At the BLYP level, hexagonal AgAl in P6̄m2, no. 187 shows a density of states N(E) averaged over approximately EF ± 0.2 eV of 0.297 states/eV per atom, a mean Fermi speed of 10.11 10⁵ m/s, a direction-averaged Drude plasma frequency of 7.296 eV, an in-plane Drude plasma frequency of 7.453 eV, a free-carrier plasma energy in the c direction of 6.971 eV and a ρ × λ (directional average) of 10.94 10⁻¹⁶ Ω m².
According to GGA-PBEsol, monoclinic PdPtNi₂O₄ in C2/m, no. 12 (biaxial ε∥ = +2.4%, (100) plane) has a density of states N(E) averaged over approximately EF ± 0.2 eV of 0.686 states/eV per atom.
According to GFN1-xTB (tight binding), an ultrathin sheet of NbSSe (uniaxial strain of +1.5% in the sheet plane, transverse to the shortest primitive vector) has a density of states N(E) averaged over approximately EF ± 0.2 eV of 1.536 states/eV per atom, a strain energy of 0.893 meV atom⁻¹ and a uniaxial stress as force per unit width (positive for tension) of 0.554 N/m.
At the PW91 level, a sheet of Nb3Se4S2 shows a density of states N(E) averaged over approximately EF ± 0.2 eV of 0.607 states/eV per atom.
According to PBE+SOC, Hf4C3N in R-3m has a density of states N(E) averaged over approximately EF ± 0.2 eV of 0.150 states/eV per atom.
According to PBE+D3(BJ), SnSTe in P21/m has a density of states N(E) averaged over approximately EF ± 0.2 eV of 0.229 states/eV per atom.
At the vdW-DF-cx level, orthorhombic Hf₄ZrC₂N₃ in Imm2, no. 44 (biaxial ε∥ = +1%, (001) plane) shows a density of states N(E) averaged over approximately EF ± 0.2 eV of 0.272 states/eV per atom.
According to r²SCAN, rhombohedral Li₄NiHg₂Sn in R3m, no. 160 (under uniaxial strain of +1.6% in the [0001] direction) has a density of states N(E) averaged over approximately EF ± 0.2 eV of 0.327 states/eV per atom, a strain energy of 1.010 meV atom⁻¹ and a uniaxial stress (+ tensile, − compressive) of 1.274 GPa.
According to DFT-LDA, NbWS3Se in P3m1 (-1.5% biaxial strain in the (0001) plane) has a density of states N(E) averaged over approximately EF ± 0.2 eV of 0.447 states/eV per atom.
At the vdW-DF-cx level, WMoBi2Br2 in P-6m2 shows a density of states N(E) averaged over approximately EF ± 0.2 eV of 1.025 states/eV per atom, a spin polarization near EF of 14.57 % and a largest single-site spin moment (m_max) of 0.497 μB.
According to DFT-LDA, hexagonal Ti₃Co₃Ge₂Si in P6̄, no. 174 has a density of states N(E) averaged over approximately EF ± 0.2 eV of 0.817 states/eV per atom and a largest single-site spin moment (m_max) of 0.001 μB.
At the r²SCAN level, orthorhombic TaTi₂VSi₄ in Pmmm, no. 47 shows a density of states N(E) averaged over approximately EF ± 0.2 eV of 0.489 states/eV per atom.
According to GGA-PBE, orthorhombic La₂FeNiGa₄ in Amm2, no. 38 (biaxial ε∥ = +3.6%, (001) plane) has a density of states N(E) averaged over approximately EF ± 0.2 eV of 0.745 states/eV per atom, a spin polarization near EF of -1.21 %, a largest single-site spin moment (m_max) of 2.140 μB, a strain energy of 20.16 meV atom⁻¹ and an average in-plane stress (tensile positive) of 4.398 GPa.
According to GGA-PBEsol, FeCoNi in P2/m (+0.8% uniaxial strain along [001]) has a density of states N(E) averaged over approximately EF ± 0.2 eV of 0.815 states/eV per atom, a spin polarization near EF of -61.92 % and a largest single-site spin moment (m_max) of 2.642 μB.
At the AM05 level, TiTaSiGe in Pmmm (-4.5% biaxial strain in the (001) plane, other dimensions held) (remark: doubtful: the average over energy may be far from the value at the Fermi level itself, and can even change the other way) shows a density of states N(E) averaged over approximately EF ± 0.2 eV of 0.485 states/eV per atom.
At the RPBE level, anti-NiAs-type niobium nitride shows a density of states N(E) averaged over approximately EF ± 0.2 eV of 0.208 states/eV per atom, a mean Fermi speed of 4.392 10⁵ m/s and an E − EWZ of -323.1 meV atom⁻¹.
At the optB88-vdW level, TiPtSi2 in Pmn21 (+1.5% biaxial strain in the (001) plane, other dimensions held) shows a density of states N(E) averaged over approximately EF ± 0.2 eV of 0.446 states/eV per atom.
According to r²SCAN, rhombohedral Zn₆AlBi in R3̄m, no. 166 has a density of states N(E) averaged over approximately EF ± 0.2 eV of 0.342 states/eV per atom.
According to GGA-PBEsol, tetragonal CuIn in P4/mmm, no. 123 (fixed AgIn cell) has a density of states N(E) averaged over approximately EF ± 0.2 eV of 0.393 states/eV per atom and a mean Fermi speed of 11.20 10⁵ m/s.
At the r²SCAN level, cubic cobalt in Fm3̄m, no. 225 shows a density of states N(E) averaged over approximately EF ± 0.2 eV of 0.647 states/eV per atom, a mean Fermi speed of 5.380 10⁵ m/s, a spin polarization near EF of -61.16 % and a largest single-site spin moment (m_max) of 1.893 μB. In experiments on Co (cubic close-packed (fcc), nanocrystalline, Fm-3m), the ordered moment is 1.8 μB (film, 21.6 nm, for Co, 300 K, SQUID magnetometry).
At the LDA (VWN) level, an ultrathin sheet of ReSSe shows a density of states N(E) averaged over approximately EF ± 0.2 eV of 0.708 states/eV per atom.
At the revTPSS level, SnGe in R-3m shows a density of states N(E) averaged over approximately EF ± 0.2 eV of 0.178 states/eV per atom and a mean Fermi speed of 5.416 10⁵ m/s.
According to rSCAN, trigonal Zn₅In₃ in P3m1, no. 156 has a density of states N(E) averaged over approximately EF ± 0.2 eV of 0.359 states/eV per atom.
According to GGA-PBEsol, trigonal Hg₂AgF₃ in P3̄m1, no. 164 has a density of states N(E) averaged over approximately EF ± 0.2 eV of 0.273 states/eV per atom.
At the WC level, tetragonal AgTe₂Se in I4/mmm, no. 139 (ε = -4.5% along [001], all other strain components zero) shows a density of states N(E) averaged over approximately EF ± 0.2 eV of 0.496 states/eV per atom, a mean Fermi speed of 7.350 10⁵ m/s and a uniaxial stress (+ tensile, − compressive) of -7.005 GPa.
At the rSCAN level, rhombohedral AuAg₃In in R3m, no. 160 (biaxial ε∥ = -0.75%, (0001) plane) (remark: doubtful) shows a density of states N(E) averaged over approximately EF ± 0.2 eV of 0.317 states/eV per atom.
At the GGA-PBE level, monoclinic WRu₃ in P2/m, no. 10 (fixed WMo₃ cell) shows a density of states N(E) averaged over approximately EF ± 0.2 eV of 0.969 states/eV per atom and a mean Fermi speed of 3.291 10⁵ m/s.
According to DFT-LDA, tetragonal Ba₂TiRuO₆ in P4/mmm, no. 123 has a density of states N(E) averaged over approximately EF ± 0.2 eV of 0.424 states/eV per atom.
According to r²SCAN, orthorhombic IrCu₂Al₃ in Cmmm, no. 65 (biaxial ε∥ = +2.4%, (001) plane) has a density of states N(E) averaged over approximately EF ± 0.2 eV of 0.254 states/eV per atom, a strain energy of 9.158 meV atom⁻¹ and an average in-plane stress (tensile positive) of 4.744 GPa.
According to LAK, tetragonal Cu₂HfVO₄ in P4/mmm, no. 123 (fixed Li₂HfVO₄ cell) has a density of states N(E) averaged over approximately EF ± 0.2 eV of 0.239 states/eV per atom, a spin polarization near EF of 18.76 % and a largest single-site spin moment (m_max) of 2.345 μB.
According to BLYP, an ultrathin sheet of VSnS₄ has a density of states N(E) averaged over approximately EF ± 0.2 eV of 0.428 states/eV per atom, a spin polarization near EF of 68.31 % and a largest single-site spin moment (m_max) of 0.721 μB.
At the GGA-PBE level, tetragonal SrCdOsO₄ in I4mm, no. 107 shows a density of states N(E) averaged over approximately EF ± 0.2 eV of 0.377 states/eV per atom.